Simulation summary

formula & space group & system & theory & remark & result & measured \\
\hline
rhombohedral CdHgSeTe (11-20) surface & R3m & 4.5-Å-thick slab & HSEsol & - & EA 3.51 eV & - \\
SnGeSi4 & P3m1 & (11-20) surface, 8.1 Å film, hydrogen-capped & r2SCAN & - & z_max − z_min of the non-H nuclei in the slab 6.367 Å; closest contact distance among atoms other than hydrogen 2.339 Å & - \\
rocksalt YS (001) surface & Fm-3m & 21.8-Å-thick slab & r2SCAN & - & work function 2.28 eV & - \\
monoclinic SnGe3S2Se2 & Pm & neutral vacant tin site, vs. pure elements, 32 atoms/cell & PET-MAD-S 1.6 (machine-learned potential) & doubtful: it includes the strain energy of another functional's geometry & defect formation energy 1.80 eV & - \\
orthorhombic K4HfCS6 (010) surface & Imm2 & 17.0-Å-thick slab & r2SCAN & - & IP 4.77 eV & - \\
mohite (Cu2SnS3) & - & (010) slab, 11.4-Å-thick slab & r2SCAN & - & EA 4.80 eV & - \\
NiSi & - & (001) film, ~8 Å thick, outermost Ni replaced by Pd & PBEsol & - & work function 4.65 eV & - \\
orthorhombic BiSbS2I2 & Pmc2_1 & - & HSE06@PBE & - & computed energy gap 2.25 eV & - \\
rhombohedral ordered In0.5Ga0.5S & R3m & sheet, number of layers: 2 & r2SCAN+rVV10 & - & computed energy gap 1.82 eV & - \\
monoclinic ZrTiGeSi3 (100) surface & C2 & 4.4-Å-thick slab & PBE & - & mean NN distance 2.506 Å; separation of the film's two opposite outermost atomic planes 2.434 Å; shortest nearest-neighbor distance 2.428 Å & - \\
monoclinic PbSeO3 & P2_1/m & substitutional gold impurity at the lead site, 1 out of 6 & rVV10 & - & lattice parameter along the a axis 4.411 Å; unit-cell parameter b 5.565 Å; unit cell dimension c 6.914 Å; avg. dopant–NN distance (9 neighbors) 2.832 Å; atomic volume change ΔΩ/Ω_0 0.305 % & - \\
hexagonal Hf3As2S3 & P-62m & - & PBEsol & doubtful: the cell is unstable against strain in DFT & C11 226.6 GPa; C12 98.61 GPa; C13 46.00 GPa; C33 134.8 GPa; C44 -19.32 GPa & - \\
cubic Pd (001) surface & Fm-3m & 13.6-Å-thick slab & PW91 & - & DOS within ~0.2 eV of E_F 2.131 states/eV per atom & - \\
orthorhombic ThSb2 & Cmme & substitutional lead impurity at the antimony site (5-fold site), +1.5% biaxial strain in the (110) plane, 1/16 doping & PET-MAD-S 1.6 (machine-learned potential) & - & substitutional energy 1.67 eV & - \\
orthorhombic Bi2SeS2 & Pnma & - & r2SCAN & doubtful: the cell and its end members may not have kept one structure & Bi2Se3–Bi2S3 mixing energy (Pnma endmembers as reference) 0.843 meV atom⁻¹ & - \\
cubic ordered AlSb0.25As0.75 & P-43m & neutral antisite aluminum on the arsenic sublattice, vs. pure elements, 32 atoms/cell & PBE & - & defect formation energy 3.14 eV & - \\
orthorhombic ordered Mg0.25Zn0.75O & Amm2 & neutral vacant oxygen site (next to 2 Mg and 2 Zn), vs. pure elements, 32 atoms/cell & PBEsol & - & defect formation energy 4.84 eV & - \\
triclinic TaNbGeSe & P1 & - & PBE & - & volume 17.8 Å^3/atom & - \\
fluorite-type PtAl2 & Fm-3m & (110) surface, 4.2 Å film & PBEsol & - & work function 4.57 eV & - \\
nickeline (NiAs) & - & - & PET-OMAD-S (machine-learned potential) & - & volume 14.0 Å^3/atom & volume 14.07 Å³/atom (diffraction) \\
monoclinic Sn3GeSi2N8 & Pm & substitutional aluminum impurity at the tin site (site 1 of 3), 1 out of 6 & PBE & - & lattice parameter along the a axis 8.214 Å; unit-cell parameter b 3.167 Å; unit cell dimension c 8.210 Å; avg. dopant–NN distance (4 neighbors) 1.919 Å; atomic volume change ΔΩ/Ω_0 -3.486 % & - \\
trigonal Pd3PtTe4 (10-10) surface & P-3m1 & 7.2-Å-thick slab & SevenNet-0 (machine-learned potential) & - & surface energy γ 0.13 J m-2 & - \\
WN & P63mc & (10-10) surface, 5.0 Å film & PBE & doubtful & DOS within ~0.4 eV of E_F 0.793 states/eV per atom & - \\
orthorhombic ZnGeN2 (100) surface & Pna2_1 & 13.8-Å-thick slab & HSE06@PBE & - & EA 4.19 eV & - \\
cubic NaH (110) surface & Fm-3m & 6.8-Å-thick slab & PBE & - & EA 1.37 eV & - \\
rhombohedral GeSiCSn & R3m & - & PBEsol & - & DOS within ~0.2 eV of E_F 0.056 states/eV per atom & - \\
orthorhombic InGa2N3 (100) surface & Cmc2_1 & 5.0-Å-thick slab & HSE06@PBE & - & EA 4.52 eV & - \\
fluorite SrF2 & - & neutral vacant fluorine site, 24-site supercell, μ_F at the F-rich limit & RPBE & doubtful: it includes the strain energy of another functional's geometry & defect formation energy 6.63 eV & - \\
CuPt-ordered InAlP2 & R3m & (11-20) surface, 8.0 Å film & PBE & doubtful: it includes the strain energy of another functional's geometry & surface energy γ 0.66 J m-2 & - \\
hexagonal LuNbSe4 & P-6m2 & substitutional molybdenum impurity at the niobium site, -1% biaxial strain in the (0001) plane, 1/4 doping & PBE+D3(BJ) & - & substitutional energy 0.71 eV & - \\
rhombohedral BiSbTe3 & R3m & sheet, thickness 1 layer & PBE+D3(BJ) & - & formation energy -0.08 eV/atom & - \\
HfZrSi2O8 & I-4m2 & neutral Si vacancy (site 2 of 2), 36-atom cell & PBE & - & total spin moment per cell 4 μB & - \\